{"formula": "Pt5PbP", "sg": "P4/mmm", "case": "-1.2% biaxial strain in the (110) plane", "xc": "r2SCAN", "cell parameter a [angstrom]": 3.969, "unit cell dimension c [angstrom]": 7.202, "volumetric mass density [g/cm3]": 17.77, "average nearest-neighbor distance ⟨d_NN⟩ [angstrom]": 2.526, "minimum first-shell coordination distance d_min of P [angstrom]": 2.425, "distance from P to its farthest first-shell neighbor [angstrom]": 2.425}
{"formula": "Na2Al2As3", "sg": "P21/c", "case": "+2.4% biaxial strain in the (010) plane", "xc": "HSE06", "cell parameter a [angstrom]": 13.44, "b lattice parameter [angstrom]": 6.657, "unit cell dimension c [angstrom]": 14.82, "volumetric mass density [g/cm3]": 3.254, "average nearest-neighbor distance ⟨d_NN⟩ [angstrom]": 2.621, "minimum first-shell coordination distance d_min of Al [angstrom]": 2.447, "measured": "Na2Al2As3 (P21/c): a = 13.114, b = 6.71, c = 14.448 Å (diffraction structure determination, on the paper's own axes)"}
{"formula": "BaCu2O2", "sg": "I4_1/amd, No. 141", "case": "+1.5% biaxial strain in the (110) plane", "xc": "HSE06", "cell parameter a [angstrom]": 5.741, "unit cell dimension c [angstrom]": 10.21, "volumetric mass density [g/cm3]": 5.851, "average nearest-neighbor distance ⟨d_NN⟩ [angstrom]": 2.011, "minimum first-shell coordination distance d_min of O [angstrom]": 1.847, "distance from O to its farthest first-shell neighbor [angstrom]": 1.847, "measured": "unstrained BaCu2O2 (I41/amd): a = 5.722, c = 10.064 Å (diffraction)"}
{"formula": "Rb3CoH6", "sg": "Fm-3m, No. 225", "case": "+2.4% biaxial strain in the (111) plane", "xc": "HSE06", "cell parameter a [angstrom]": 8.635, "volumetric mass density [g/cm3]": 3.319, "average nearest-neighbor distance ⟨d_NN⟩ [angstrom]": 1.974, "minimum first-shell coordination distance d_min of H [angstrom]": 1.571, "distance from H to its farthest first-shell neighbor [angstrom]": 1.571, "lattice strain Δd/d_0 of the (111) planes [%]": -1.574}
{"formula": "Cs2NaLaBr2Cl4", "sg": "I4/mmm, No. 139", "xc": "PBEsol", "cell parameter a [angstrom]": 7.700, "unit cell dimension c [angstrom]": 11.52, "volumetric mass density [g/cm3]": 3.545, "average nearest-neighbor distance ⟨d_NN⟩ [angstrom]": 2.972}
{"formula": "Sb4S3", "sg": "R-3m, No. 166", "xc": "r2SCAN+rVV10", "cell parameter a [angstrom]": 4.026, "unit cell dimension c [angstrom]": 39.54, "volumetric mass density [g/cm3]": 5.236, "average nearest-neighbor distance ⟨d_NN⟩ [angstrom]": 2.768, "minimum first-shell coordination distance d_min of S [angstrom]": 2.700, "distance from S to its farthest first-shell neighbor [angstrom]": 2.895}
{"formula": "MgSc2N", "sg": "P63/mmc", "case": "-1.5% biaxial strain in the (0001) plane", "xc": "r2SCAN", "cell parameter a [angstrom]": 3.189, "unit cell dimension c [angstrom]": 15.84, "volumetric mass density [g/cm3]": 3.052, "average nearest-neighbor distance ⟨d_NN⟩ [angstrom]": 2.457, "minimum first-shell coordination distance d_min of Mg [angstrom]": 3.189, "distance from Mg to its farthest first-shell neighbor [angstrom]": 3.295}
{"formula": "CoCu2", "sg": "P-3m1, No. 164", "case": "-1.5% biaxial strain in the (0001) plane", "xc": "PBEsol", "cell parameter a [angstrom]": 2.441, "unit cell dimension c [angstrom]": 6.268, "volumetric mass density [g/cm3]": 9.553, "average nearest-neighbor distance ⟨d_NN⟩ [angstrom]": 2.441, "minimum first-shell coordination distance d_min of Cu [angstrom]": 2.441, "distance from Cu to its farthest first-shell neighbor [angstrom]": 2.539}
{"formula": "SiSe2", "sg": "P-3m1, No. 164", "case": "-2% uniaxial strain along [11-20]", "xc": "HSE06+D3", "cell parameter a [angstrom]": 3.452, "unit cell dimension c [angstrom]": 6.273, "volumetric mass density [g/cm3]": 4.832, "average nearest-neighbor distance ⟨d_NN⟩ [angstrom]": 2.425, "minimum first-shell coordination distance d_min of Se [angstrom]": 2.425, "distance from Se to its farthest first-shell neighbor [angstrom]": 2.456, "measured": "unstrained SiSe2 (phase not stated): density = 3.665 g/cm³"}
{"formula": "Sc6Ru3Pd2", "sg": "Immm, No. 71", "xc": "r2SCAN", "cell parameter a [angstrom]": 4.574, "b lattice parameter [angstrom]": 6.350, "unit cell dimension c [angstrom]": 13.65, "volumetric mass density [g/cm3]": 6.584, "average nearest-neighbor distance ⟨d_NN⟩ [angstrom]": 2.766}
{"formula": "C2H2N4O12", "sg": "P2_1/c, No. 14", "case": "+1.2% biaxial strain in the (010) plane", "xc": "r2SCAN+D3(BJ)", "cell parameter a [angstrom]": 7.699, "b lattice parameter [angstrom]": 7.227, "unit cell dimension c [angstrom]": 8.286, "volumetric mass density [g/cm3]": 1.993, "average nearest-neighbor distance ⟨d_NN⟩ [angstrom]": 1.214, "minimum first-shell coordination distance d_min of O [angstrom]": 1.188, "measured": "C2H2N4O12 (P21/c): a = 7.549, b = 7.3, c = 8.376 Å (single crystal, 173 K, single-crystal X-ray diffraction, on the paper's own axes)"}
{"formula": "Ca2TaO4", "sg": "I4/mmm, No. 139", "xc": "r2SCAN", "cell parameter a [angstrom]": 3.974, "unit cell dimension c [angstrom]": 11.93, "volumetric mass density [g/cm3]": 5.731, "average nearest-neighbor distance ⟨d_NN⟩ [angstrom]": 2.058}
{"formula": "HgSnSeTe", "sg": "P6_3mc, No. 186", "case": "at 1.5 GPa", "xc": "r2SCAN+rVV10", "cell parameter a [angstrom]": 4.188, "unit cell dimension c [angstrom]": 16.47, "volumetric mass density [g/cm3]": 6.981, "average nearest-neighbor distance ⟨d_NN⟩ [angstrom]": 2.729, "minimum first-shell coordination distance d_min of Hg [angstrom]": 2.613, "distance from Hg to its farthest first-shell neighbor [angstrom]": 2.790}
{"formula": "Ti7Ni6", "sg": "R-3m, No. 166", "case": "+0.75% biaxial strain in the (0001) plane", "xc": "r2SCAN", "cell parameter a [angstrom]": 4.872, "unit cell dimension c [angstrom]": 25.74, "volumetric mass density [g/cm3]": 6.468, "average nearest-neighbor distance ⟨d_NN⟩ [angstrom]": 2.512, "minimum first-shell coordination distance d_min of Ni [angstrom]": 2.394, "distance from Ni to its farthest first-shell neighbor [angstrom]": 2.967}
{"formula": "U2Cu4As5", "sg": "I4/mmm, No. 139", "xc": "PBEsol", "cell parameter a [angstrom]": 3.938, "unit cell dimension c [angstrom]": 23.82, "volumetric mass density [g/cm3]": 9.933, "average nearest-neighbor distance ⟨d_NN⟩ [angstrom]": 2.584}
{"formula": "TlLi2BiCl6", "sg": "R-3, No. 148", "case": "at 0.5 GPa", "xc": "HSE06", "cell parameter a [angstrom]": 6.607, "unit cell dimension c [angstrom]": 22.90, "volumetric mass density [g/cm3]": 3.683, "average nearest-neighbor distance ⟨d_NN⟩ [angstrom]": 2.615, "minimum first-shell coordination distance d_min of Tl [angstrom]": 3.213, "distance from Tl to its farthest first-shell neighbor [angstrom]": 3.213}
{"formula": "La3Ni2O7", "sg": "I4/mmm, No. 139", "xc": "r2SCAN", "cell parameter a [angstrom]": 3.840, "unit cell dimension c [angstrom]": 20.27, "volumetric mass density [g/cm3]": 7.180, "average nearest-neighbor distance ⟨d_NN⟩ [angstrom]": 2.106}
{"formula": "Ti3Co2NiSi3", "sg": "Cm", "xc": "r2SCAN", "cell parameter a [angstrom]": 13.15, "b lattice parameter [angstrom]": 3.811, "unit cell dimension c [angstrom]": 5.698, "volumetric mass density [g/cm3]": 5.198, "average nearest-neighbor distance ⟨d_NN⟩ [angstrom]": 2.360, "conventional unit cell angle β [°]": 115.2}
{"formula": "Sr3Au2Sn3Pb", "sg": "P1, No. 1", "case": "Cm order with 33% unlike pairs", "xc": "PBEsol", "cell parameter a [angstrom]": 4.874, "b lattice parameter [angstrom]": 6.281, "unit cell dimension c [angstrom]": 9.376, "volumetric mass density [g/cm3]": 7.954, "average nearest-neighbor distance ⟨d_NN⟩ [angstrom]": 2.934}
{"formula": "B7N3P3As", "sg": "Imm2, No. 44", "xc": "HSE06", "cell parameter a [angstrom]": 2.958, "b lattice parameter [angstrom]": 2.965, "unit cell dimension c [angstrom]": 29.30, "volumetric mass density [g/cm3]": 3.691, "average nearest-neighbor distance ⟨d_NN⟩ [angstrom]": 1.783, "minimum first-shell coordination distance d_min of P [angstrom]": 1.874}
{"formula": "rhombohedral S", "sg": "R-3, No. 148", "case": "at 4 GPa", "xc": "HSE06+D3", "cell parameter a [angstrom]": 10.30, "unit cell dimension c [angstrom]": 3.886, "volumetric mass density [g/cm3]": 2.683, "average nearest-neighbor distance ⟨d_NN⟩ [angstrom]": 2.036, "minimum first-shell coordination distance d_min of S [angstrom]": 2.036, "distance from S to its farthest first-shell neighbor [angstrom]": 2.036, "measured": "S (epsilon rhombohedral (S6 rings), R-3) at ambient pressure: density = 2.14 g/cm³; S (rhombohedral S6, R-3) at ambient pressure: a = 10.818, c = 4.28 Å (hexagonal axes)"}
{"formula": "TiMnO4", "sg": "P2_1/c, No. 14", "case": "-1% biaxial strain in the (001) plane", "xc": "r2SCAN", "cell parameter a [angstrom]": 5.309, "b lattice parameter [angstrom]": 4.464, "unit cell dimension c [angstrom]": 5.366, "volumetric mass density [g/cm3]": 4.754, "average nearest-neighbor distance ⟨d_NN⟩ [angstrom]": 1.888, "minimum first-shell coordination distance d_min of Mn [angstrom]": 1.864}
{"formula": "KNbO3", "sg": "P4mm, No. 99", "case": "+1% biaxial strain in the (110) plane", "xc": "HSE06", "cell parameter a [angstrom]": 3.964, "unit cell dimension c [angstrom]": 4.175, "volumetric mass density [g/cm3]": 4.558, "average nearest-neighbor distance ⟨d_NN⟩ [angstrom]": 2.079, "minimum first-shell coordination distance d_min of Nb [angstrom]": 1.813, "distance from Nb to its farthest first-shell neighbor [angstrom]": 2.361, "measured": "unstrained KNbO3 (Amm2): density = 4630 kg/m³, or 4.63 g/cm³ (single crystal); unstrained KNbO3 (tetragonal perovskite, P4mm): a = 3.996, c = 4.063 Å (powder neutron diffraction)"}
{"formula": "YbPt5", "sg": "P6/mmm, No. 191", "case": "+1.6% uniaxial strain along [0001]", "xc": "r2SCAN", "cell parameter a [angstrom]": 5.293, "unit cell dimension c [angstrom]": 4.462, "volumetric mass density [g/cm3]": 17.62, "average nearest-neighbor distance ⟨d_NN⟩ [angstrom]": 2.734, "minimum first-shell coordination distance d_min of Pt [angstrom]": 2.646, "distance from Pt to its farthest first-shell neighbor [angstrom]": 2.704}